Calculated properties

Calculations on Ta3ScO9 [Pnma] with MACE-MPA-0+D3(BJ) (machine-learned potential) yield a B0 of 92 GPa. Calculations on SnV2Nb [Ama2] with r2SCAN meta-GGA yield a B0 of 168 GPa. Calculations on FeP [I4/mmm] with r2SCAN meta-GGA yield a B0 of 109 GPa. As measured, FeP (MnP-type orthorhombic, Pnma) has a bulk modulus of 205 GPa (high-pressure diffraction). Calculations on Ga7Nb10 [P-31m] with r2SCAN meta-GGA yield a B0 of 171 GPa. Calculations on Sn2PdBa [Cmcm] with PET-MAD-S 1.6 (machine-learned potential) yield a B0 of 54 GPa. Calculations on InZn2Sc3 [P4/mmm] with BEEF-vdW yield a B0 of 69 GPa. With rev-vdW-DF2, we obtain for SnPdSe4 [C2/m] (initialized in the P-1 phase) a B0 of 42 GPa. Calculations on Pb2SrTe3 [P-3m1] with rVV10+SOC yield a B0 of 37 GPa. With PET-MAD-S 1.6 (machine-learned potential), we obtain for Al2Ag2Y [I4/mmm] a B0 of 89 GPa. Calculations on chalcopyrite silver indium telluride with DFT (PBEsol) yield a B0 of 44 GPa. When it is measured, the bulk modulus is 34.01 GPa (powder). With PET-OMat-S (machine-learned potential), we obtain for Cu3HfZr2 [P4/mmm] a B0 of 116 GPa. Calculations on Hg2Cd2SSe3 [R3m] with PET-MAD-S 1.6 (machine-learned potential) yield a B0 of 50 GPa. Calculations on InPd7 [I4/mmm] with GFN1-xTB (tight binding) yield a B0 of 135 GPa. With DFT (PBEsol), we obtain for SnCdNa2SSe3 [Cm] a B0 of 29 GPa. Calculations on Ag8TaZr [C2/m] with PET-MAD-S 1.6 (machine-learned potential) yield a B0 of 126 GPa. With rev-vdW-DF2, we obtain for As2STe2 [P2/m] a B0 of 38 GPa. Calculations on WAs [Cmcm] with DFT (PBEsol) yield a B0 of 217 GPa. With DFT (PBEsol), we obtain for Cd3Zn2Se5 [I-4m2] a B0 of 57 GPa. With MACE-MPA-0 (machine-learned potential), we obtain for Ni4CoMn [Pmmm] a B0 of 173 GPa. Calculations on Co2Pd3Fe [Pmm2] with MACE-MPA-0 (machine-learned potential) yield a B0 of 172 GPa. With DFT (PBEsol), we obtain for IrSr2H5 [I4mm] a B0 of 46 GPa. Calculations on Co3Pt2Mn [C2/m] with MACE-MPA-0 (machine-learned potential) yield a B0 of 195 GPa. Calculations on Pd2AuIn4 [C2/m] with DFT (PBEsol) yield a B0 of 92 GPa. Calculations on Ag3Ni [P4/nmm] with PET-OMat-S (machine-learned potential) yield a B0 of 100 GPa.